Simulation summary

formula  space group  system  measured  functional  volume [Å^3/atom]
Sc2SbTe5  P3m1  -  -  r2SCAN+rVV10  31.0
Rh2MnSi  Fm-3m, cubic  -  -  r2SCAN  13.2
ZrW  P321, trigonal  -  -  r2SCAN  19.6
FeRu2Pd  P-6m2, hexagonal  -  -  r2SCAN  13.5
Ga3Al2N5  C2, monoclinic  -  -  r2SCAN  11.0
FeScAlVN4  Pc, monoclinic  -  -  r2SCAN  10.4
Y2Re3Rh3B4  P6/mmm, hexagonal  spin-restricted  -  r2SCAN  13.4
LiIn4GeBi3  P-43m, cubic  -  -  r2SCAN+rVV10  31.9
Ru3Au5  C2/m, monoclinic  -  -  r2SCAN  16.1
CaYNiF7  P63mc, hexagonal  -  -  r2SCAN+U  16.7
Au2RuSe3  Pm, monoclinic  -  -  r2SCAN+rVV10  20.9
CsPtGe  Cmce, orthorhombic  -  -  r2SCAN  32.9
Li3BaHoO4  P21/m, monoclinic  -  -  r2SCAN  13.8
BeCdSn2As4  I-42m, tetragonal  -  -  r2SCAN+rVV10  24.7
Nb5B3  P-1, triclinic  -  -  r2SCAN  13.1
Na2ZnH2O  Cmc21, orthorhombic  -  -  r2SCAN  13.4
Ge3MoO6  P-1, triclinic  -  -  r2SCAN+U+rVV10  12.4
Sn2P2S6  Pc  -  volume = 22.86 Å³/atom (diffraction)  r2SCAN  24.7
Mn3SiBi2  P-6m2, hexagonal  -  -  r2SCAN+rVV10  21.4
Sr2GeO3  P21/c, monoclinic  -  -  r2SCAN  16.9
Cr2SnBi4  P-1, triclinic  -  -  r2SCAN+rVV10  28.3
SnGeSi2  P63mc, hexagonal  -  -  r2SCAN  24.2
Si3B4  P-1, triclinic  -  -  r2SCAN  12.7
LaSi  Cmcm  -  LaSi (Pnma): volume = 25.16 Å³/atom (diffraction)  r2SCAN  25.8